Simulation summary

Compound; Space group; System; Method; Result; expt.
Bi₄BaO₆Br₂; I4/mmm; -; r2SCAN+rVV10; volume 20 Å³/atom; -
SnPdNi₄Lu₁₂; Immm; -; r2SCAN; net moment 0.0 μB/atom; -
Re₂MoS₄; P1̄; -; r2SCAN; "density 7.30 g/cm³; cohesive energy 5.40 eV/atom"; -
Zn₄KP₃; P4/mmm; -; r2SCAN+rVV10; "density 4.16 g/cm³; energy above competing phases 10 meV/atom; cohesive energy 2.67 eV/atom"; -
BaP₂O₃N₂; Pmn2₁; -; r2SCAN; "density 3.88 g/cm³; energy above competing phases 29 meV/atom; cohesive energy 5.40 eV/atom"; -
TaNiSi; Pnma; -; PBE; "density 10.94 g/cm³; energy above competing phases -96 meV/atom; cohesive energy 6.51 eV/atom; states at Fermi level 0.58 per eV per atom"; -
orthorhombic nickel germanide; -; -; r2SCAN+rVV10; net moment 0.0 μB/atom; -
InNiTb; P6̄2m; -; PBE; bulk modulus 86 GPa; -
elemental mercury; Pm3̄n; -; PBE; volume 32 Å³/atom; Hg (P21/c): volume 45.13 Å³/atom (diffraction)
TiFeCoSi; P4/nmm; double counting: fixed, kelvin: 600; PBEsol+DMFT at 600 K with a fixed double counting; magnetic ions' share of the states at the poorer edge of the gap by DMFT, taken as 0 if there is no gap or a wide band sets it 0.0 %; -
TlCo2Te2; I4/mmm; -; PBEsol; "density 8.84 g/cm³; states at Fermi level 0.87 per eV per atom"; -
ReMn₂RaO₆; P1; -; r2SCAN; calculated band gap 0.8 eV; -
TcAg₂Cl₆; P3̄1m; -; r2SCAN+rVV10; "density 4.35 g/cm³; energy above competing phases 21 meV/atom; cohesive energy 3.20 eV/atom"; -
CdBiS₂Br; C2/m; -; PBE; volume 26 Å³/atom; volume 24.94 Å³/atom (293 K, diffraction)
KBCl4; Ama2; -; PBE; volume 29 Å³/atom; -
Lu₂LiCl₆; C2/m; -; r2SCAN; "largest atomic moment 0.18 μB; magnetisation 0.00 T; lead of parallel spins over the best other order -3 meV per magnetic atom"; -